DFT results

| formula | symmetry | case | functional | remark | result | observed |
|---|---|---|---|---|---|---|
| Zr4GaN3 (10-12) | P63/mmc, No. 194 | - | r²SCAN | - | work function φ 3.04 eV | - |
| MnGa2 | P4/mmm | - | GGA-PBEsol | - | maximum local magnetic moment 2.14 Bohr magnetons; J_s 0.00 T; abs(P(E_F)) 0.00 %; energy of the lowest non-ferromagnetic order relative to the ferromagnetic state -21 meV per magnetic atom | - |
| InZn3La (110) | Cmme, No. 67 | - | RPBE | relaxed again to a volume 8% larger than its try's | hydrogen adsorption energy calculated with the RPBE functional -0.08 eV | - |
| NaCuHf2Se5 | Cmcm | - | r²SCAN | - | volume 23.7 Å³/atom | volume 23.10 Å³/atom (diffraction) |
| SnZn2GeAs4 | I-4, No. 82 | substitutional S impurity at the As site (S_As) | a hydrogen-like model (on r2SCAN's band mass) | a hydrogen-like estimate | HSE06 donor charge transition level below the conduction band minimum 0.00 eV; HSE06 trap depth of the deepest defect level, relative to the nearest band edge 0.00 eV | - |
| BiTbSe3 | R3m, No. 160 | - | r2SCAN+rVV10 | - | rigidity modulus 20 GPa; Young's modulus 51 GPa | - |
| ZnCu2SiTeSe3 | P1, No. 1 | - | r2SCAN+rVV10 | - | calculated bandgap 1.04 eV | - |
| Ruddlesden-Popper SnBa2O4 | - | - | HSE06 | - | minimum vertical separation between the two lowest conduction bands near the CBM (HSE06, up to 5 eV) 1.28 eV | - |
| AgCu2Y2 (111) | Cmmm, No. 65 | - | r2SCAN+rVV10 | - | work function φ 3.59 eV | - |
| TiZrC | C2/m, No. 12 | - | r²SCAN | - | enthalpy of formation -0.70 eV atom⁻¹ | - |
| MoY2O6 | C2/c, No. 15 | - | the study of doping limits (r2SCAN, against HSE06's band edges) | - | n-type doping limit below the CBM -0.04 eV; Fermi-level limit for hole doping, measured upward from the top of the valence band 1.27 eV | - |
| C14 Os2Y | P63/mmc, No. 194 | - | r2SCAN+rVV10 | - | rigidity modulus 52 GPa; Young's modulus 145 GPa | - |
| AlFe5Mn2 (112) | P4/mmm, No. 123 | - | r²SCAN | - | E_surf 2.21 J/m2 | - |
| Sn5Rh6B2 | P-62m, No. 189 | - | r²SCAN | - | calculated density 9.69 g cm⁻³; energy above the convex hull of competing phases -13 meV atom⁻¹; E_coh 5.15 eV atom⁻¹; electronic DOS g(E_F) 0.25 per eV per atom | - |
| AgCa2O2Cl2 | I4/mmm, No. 139 | - | r2SCAN+rVV10 | - | volume 17.4 Å³/atom | - |
| Li2Se2 | P-1 | - | HSE06 | - | calculated bandgap 1.62 eV | - |
| Fe8MnHf3 (10-17) | R3m, No. 160 | - | r²SCAN | - | E_surf 2.57 J/m2 | - |
| IrScSb (101) | Pnma, No. 62 | slab: large | RPBE | - | carbon adsorption energy calculated with the RPBE functional 1.07 eV; oxygen adsorption energy calculated with the RPBE functional -0.98 eV; difference in energy of adsorption (C minus O) at the GGA-RPBE level 2.051 eV | - |
| cubic BAs | - | - | HSEsol | - | calculated direct gap E_g^dir 4.11 eV; calculated band gap including spin-orbit coupling 1.68 eV; calculated density 5.32 g cm⁻³; energy above the convex hull of competing phases -9 meV atom⁻¹ | smallest direct gap 4.12 eV (298 K, ellipsometry), band gap 1.8 eV (approximate value), density 5.22 g/cm³ |
| Hf4GeC2 | Cmcm, No. 63 | - | r2SCAN+rVV10 | - | calculated density 12.41 g cm⁻³; energy above the convex hull of competing phases 45 meV atom⁻¹; E_coh 7.53 eV atom⁻¹; electronic DOS g(E_F) 0.33 per eV per atom | - |
| Pd3Se4 | Cmcm | (010) surface | r²SCAN | - | E_surf 0.03 J/m2 | - |
| TlNaO | C2/m, No. 12 | - | optB86b-vdW | - | volume 19.0 Å³/atom | - |
| SnPdTb (101) | Pnma, No. 62 | - | r²SCAN | - | r2SCAN molecular adsorption energy of H2S -0.89 eV | - |
| Mn2FeSi | F-43m | (100) surface | r²SCAN | - | E_surf 2.13 J/m2 | - |
| zincblende MgTe | - | - | r2SCAN, without spin-orbit coupling, averaged at 300 K, over all directions | - | average hole effective mass 0.98 m_e | - |
| Te3Se (110) | C2/m, No. 12 | - | r2SCAN+rVV10 | - | work function φ 4.89 eV | - |
| Ga3Ca2 | Fdd2, No. 43 | B at an interstitial site (B_i) | r²SCAN | - | ΔV_rel(B_i) 12.0 Å³; total magnetic moment of the cell with one extra B atom relative to the pristine cell 0.00 Bohr magnetons | - |
| Zn4Se3S | R3m | - | r2SCAN+rVV10 | - | bulk modulus B_0 71 GPa | - |
| Cd5TeS4 | Cm | (100) surface | DD-RSH-CAM, as a correction to r2SCAN | - | ionisation energy of the most stable surface (DD-RSH-CAM) 6.08 eV; electron affinity (EA) from the DD-RSH-CAM hybrid functional 4.38 eV | - |
| Al2MgGeN4 | I-42m, No. 121 | - | r2SCAN+rVV10 | - | bulk modulus B_0 191 GPa | - |
| Y2Ru2O7 | Fd-3m | - | r2SCAN+U | - | calculated density 6.23 g cm⁻³; energy above the convex hull of competing phases -54 meV atom⁻¹ | - |
| Cu2CdGeTe2Se2 | C2 | (31-1) surface | r²SCAN | may be polar | E_surf 0.42 J/m2 | - |